Calculated properties

Crystal, Symmetry, Case, Method, Remark, Result, lab value
Zr2TiCo3Cu6, Fmmm, -1.6% biaxial strain in the (001) plane, hybrid DFT (HSE06), -, average DOS within approximately ±0.4 eV of the Fermi level 0.257 states/eV per atom; E_strain 3.924 meV per atom; avg. in-plane stress (+ = tension) -2.674 GPa, -
BiSbTa2Ti2, I4mm, -, DFT (r2SCAN), -, average DOS within approximately ±0.2 eV of the Fermi level 0.559 states/eV per atom, -
BiScSe5Sn2, Cmc21, -, DFT-PBEsol, -, cell volume per atom 27.3 Å³ per atom, -
Ga2N7Sc3Y2, R3m, pressure: 12 GPa, DFT-PBEsol, doubtful: the gap is so narrow that the bands may be inverted, effective mass of electrons 0.31 m_0, -
PbSnO3, Pnma, at 6 GPa, DFT (r2SCAN), -, cell volume per atom 13.1 Å³ per atom, PbSnO3 (Fd-3m) at ambient pressure: volume 15.39 Å³/atom (diffraction)
Al3Cu4Ta, P4/mmm, -, AM05, doubtful: it includes the strain energy of another functional's geometry, formation energy per atom -0.17 eV per atom, -
double perovskite CoNbO6Sr2, Fm-3m, -, DFT (LDA), -, formation energy per atom -2.89 eV per atom, -
Rh4AuCd3, P4/mmm, -, DFT (r2SCAN), -, average DOS within approximately ±0.2 eV of the Fermi level 1.224 states/eV per atom, -
C12H10I2ZnN2O4, P-1, -, GW (G0W0@r2SCAN), -, calculated minimum vertical band gap 4.063 eV, -
CV3, Pnma, -, hybrid DFT (HSE06), -, cell volume per atom 10.7 Å³ per atom, -
FeN2Sr, Cmce, +0.75% (100) biaxial strain, DFT (r2SCAN), -, unit cell dimension a 5.489 Å; lattice parameter b 11.05 Å; unit cell dimension c 7.411 Å; ρ_calc 5.065 g/cc; average distance from each atom to its closest neighbor 1.958 Å; min. Fe–1NN distance 1.739 Å, -
Ru2AgCu3, Amm2, -, PET-OMat-S (machine-learned potential), -, "VRH shear modulus G 31.27 GPa; VRH Young's modulus 88.30 GPa; Poisson's ratio from the Hill-averaged bulk and shear moduli 0.412; speed of sound (longitudinal, polycrystalline) 4.551 km s⁻¹; shear sound speed (polycrystalline) 1.762 km s⁻¹; elastic-constant Debye temperature T_D 248.2 K", -